{"formula": "As4 Cd1 P10 Pb1", "sg": "No. 62", "xc": "r2SCAN", "average volume per atom [Å^3/atom]": 24.2}
{"formula": "C3 Mo1 N2 Ti4", "sg": "No. 166", "xc": "r2SCAN", "average volume per atom [Å^3/atom]": 9.9}
{"formula": "wurtzite InN", "sg": "P63mc", "xc": "r2SCAN+rVV10", "average volume per atom [Å^3/atom]": 15.5, "observed": "volume 15.39 Å³/atom (diffraction)"}
{"formula": "YRuGe", "sg": "Pnma", "xc": "r2SCAN", "average volume per atom [Å^3/atom]": 18.6}
{"formula": "As6 O25 Si4 Sn1", "sg": "No. 146", "xc": "r2SCAN", "average volume per atom [Å^3/atom]": 14.0}
{"formula": "U3Cu4Ge4", "sg": "Immm", "xc": "r2SCAN", "average volume per atom [Å^3/atom]": 18.1}
{"formula": "double perovskite Cs2NaLuCl6", "xc": "r2SCAN+rVV10", "average volume per atom [Å^3/atom]": 29.4}
{"formula": "Br1 Gd1 S1", "sg": "No. 59", "xc": "r2SCAN+rVV10", "average volume per atom [Å^3/atom]": 29.7}
{"formula": "Co2 In1 Ta1", "sg": "No. 225", "xc": "r2SCAN", "average volume per atom [Å^3/atom]": 14.3}
{"formula": "Br1 Cl4 Cr2 F1", "sg": "No. 1", "xc": "r2SCAN+rVV10", "average volume per atom [Å^3/atom]": 22.0}
{"formula": "HoThAl4", "sg": "Immm", "xc": "r2SCAN", "average volume per atom [Å^3/atom]": 21.7}
{"formula": "Mg1 O3 Sn1", "sg": "No. 62", "xc": "r2SCAN", "average volume per atom [Å^3/atom]": 11.0}
{"formula": "Cs1 Cu2 Nb1 Te4", "sg": "No. 40", "xc": "r2SCAN+rVV10", "average volume per atom [Å^3/atom]": 32.0}
{"formula": "Mn3 Ni4 Sb3", "sg": "No. 44", "xc": "r2SCAN", "average volume per atom [Å^3/atom]": 15.7}
{"formula": "Ga15 Li15 Mg2 O32", "sg": "No. 166", "xc": "r2SCAN", "average volume per atom [Å^3/atom]": 8.8}
{"formula": "Cl3 I1 Th1 Zr3", "sg": "No. 6", "xc": "optB86b-vdW", "average volume per atom [Å^3/atom]": 26.8}